Compound & Space group & System & Theory & Result & experiment \\
\hline
(211) ScTiPd2Sn2 surface & P-4m2 & - & LDA & surface formation energy 1.54 J/m^2 & - \\
Hf4AsN4Te & P-1 & - & the study of doping limits (r²SCAN, against HSE06's band edges) & p-type Fermi level limit above Ev 0.29 eV & - \\
Mg3FeO4 & Pm-3m & - & HSE06 & theoretical band gap 3.16 eV & - \\
(001) PdCr2O6 surface & P2/m & - & r2SCAN & surface formation energy 1.18 J/m^2 & - \\
Rb2NaYH6 & Fm-3m & - & r²SCAN+U, at the ground state's structure & estimated EC − E_5d(Ce³⁺) 0.88 eV & - \\
IrPb & P6_3/mmc & - & r2SCAN & atomic volume 21.0 A^3/atom & volume 19.21 Å³/atom (diffraction) \\
La2LuGa4AlO12 & I4_1/acd & start: r²SCAN & G₀W₀@r²SCAN & smallest direct quasiparticle gap from G0W0 on top of r2SCAN 5.90 eV; difference between the direct and fundamental band gaps (G0W0 from r2SCAN) 0.04 eV & - \\
Re2SiP2 & Pbcn & - & r2SCAN & total magnetic moment per atom 0.00 Bohr magnetons per atom & - \\